Calculated properties

- Ni₂Fe in Cmmm, No. 65: PBEsol mean atomic volume 11 A^3/atom
- Ti₂HfSiO₈ in Pmmm, No. 47, external pressure of 5 GPa: LAK effective mass of electrons 1.10 m0
- AgInPCl in P3m1, +4.5% biaxial strain in the (10-10) plane: PBEsol mean atomic volume 27 A^3/atom
- MnCoPt3Ni3 in P-4m2, -1.5% biaxial strain in the (001) plane: PET-OMat-S (machine-learned potential) mean atomic volume 13 A^3/atom
- FeLa₂BaO₆ in R3̄, No. 148: LDA largest atomic spin magnetic moment 1.629 Bohr magnetons
- boron nitride (BN) in P6̄m2, No. 187, +3% equibiaxial strain in (0001): GW (G0W0@LDA) calculated minimum vertical band gap 5.588 eV [lab value: BN (hexagonal (layered), P63/mmc): smallest direct gap 6.42 eV (film, 300 K, photocurrent excitation spectroscopy)]
- ZnSrBaO₃ in Imm2, No. 44, external pressure of 3 GPa: PBEsol mean atomic volume 16 A^3/atom
- hexagonal VBaSe₃: PBEsol net magnetization 0.2 μ_B/atom
- SnZrSe₄, nanosheet, +2.4% in-plane uniaxial strain perpendicular to the shortest lattice vector: PBE D(E) averaged from about 0.2 eV below to about 0.2 eV above EF 0.188 states/eV per atom
- AsNbSe₄, nanosheet, fixed AsNbS₄ cell: RPBE+SOC D(E) averaged from about 0.2 eV below to about 0.2 eV above EF 0.277 states/eV per atom
- MgZnTe2 in P3m1, +3% biaxial strain in the (11-20) plane: revPBE mean atomic volume 34 A^3/atom
- germanium antimonide (GeSb) in Pm3̄m, No. 221: PET-OMAD-S (machine-learned potential) formation energy per atom 0.3 eV per atom
- willemite-II trisilicon tetranitride: PET-OMat-S+D3(BJ) (machine-learned potential) B0 260 GPa [lab value: Si3N4 (β, P63/m): bulk modulus 234 GPa (ceramic, hot-pressed, textured)]
- Hf₃SnPb₂O₉ in P3̄m1, No. 164: r2SCAN hole effective mass (harmonic mean over directions) 0.518 m0
- TaZrGe₂ in P4/mmm, No. 123: r²SCAN+rVV10 calculated energy gap 0.0 eV
- Cd₂AsI in R3m, No. 160, external pressure of 2 GPa: LDA mean atomic volume 28 A^3/atom
- TiNb7N8 in P2/m: PET-OMat-S (machine-learned potential) B0 278 GPa
- ordered Cd₀.₅Mg₀.₅Cl₂ in I4̄, No. 82: PBE formation energy per atom -1.5 eV per atom
- ZrMoSe4 in P-6m2, at 6 GPa: PBE density of states at the Fermi energy 0.270 states/eV per atom
- SnCoLa₂O₆ in Fm3̄m, No. 225, external pressure of 10 GPa: PBE mean atomic volume 12 A^3/atom
- Ge₇C in P3m1, No. 156: MACE-MPA-0 (machine-learned potential) B0 66 GPa
- SnC₅Si₂ in P3m1, No. 156: PBE mean atomic volume 11 A^3/atom
- B20 RuGe, external pressure of 3 GPa: PBE0@PBE (remark: doubtful: the step to a band edge, which was taken from another method's bands, may not hold here) calculated minimum vertical band gap 0.877 eV [lab value: RuGe (B20 cubic, P213) at ambient pressure: band gap 0.15 eV (ceramic, electrical resistivity)]
- delafossite TaAgN₂, +0.5% equibiaxial strain in (112̄0): r2SCAN hole effective mass (harmonic mean over directions) 0.350 m0, total energy per atom referenced to zero strain 0.810 meV/atom, average of the two in-plane principal stresses (tension taken as positive) 2.174 GPa